Crystal, Symmetry, System, Theory, Remark, Volume [Å^3/atom], experiment
Mg3PN3, "P63/mmc, No. 194", -, HSE06, -, 13, -
Ta2V2CrRh, P2/m, -, PBEsol, -, 14, -
2H-NbSe2, -, -1% uniaxial strain along [11-20], r²SCAN+D3(BJ), -, 22, unstrained NbSe2 (P63/mmc): volume = 21.44 Å³/atom (diffraction)
Ga8Te5Se3, "Pm, No. 6", Pm order with 36% unlike pairs, HSE06+D3, -, 29, -
Sr3NiBi2O9, "P-3m1, No. 164", -, PBEsol, -, 14, -
C9H8BrNO2, P-1, at 2 GPa, r²SCAN+D3(BJ), doubtful: the cell isn't fully relaxed, 9, "C9H8BrNO2 (P-1) at ambient pressure: volume = 11.08 Å³/atom (296 K, diffraction)"
W3Ta2MoAl2, "Pm, No. 6", -, optPBE-vdW, -, 16, -
Sc5Rh4Pd, "P4/mmm, No. 123", -, r2SCAN, -, 17, -
Sn3S2Te4, "P3m1, No. 156", +4.5% uniaxial strain along [11-20], rev-vdW-DF2, -, 28, -
Sr2SnO4, "P42/ncm, No. 138", +0.5% uniaxial strain along [001], PET-OMAD-S+D3(BJ) (machine-learned potential), -, 14, -
wolframite InTaO4, "P2/c, No. 13", -, r2SCAN, -, 12, volume = 11.98 Å³/atom (diffraction)
CsKSF6, "P312, No. 149", -, r2SCAN, -, 21, -
NbCo4Ge3, "I4/mmm, No. 139", -, PET-OMat-S (machine-learned potential), -, 13, -
MnCoIn, "I4mm, No. 107", -, rMS-RPBEl, -, 15, -
Cd2HgSe3, "Imm2, No. 44", -, MACE-MPA-0 (machine-learned potential), -, 31, -
CI2Se4, "Pna21, No. 33", -, r²SCAN+rVV10, doubtful: it relaxed to a cell whose proportions differ from the given one's by over 8%, 30, -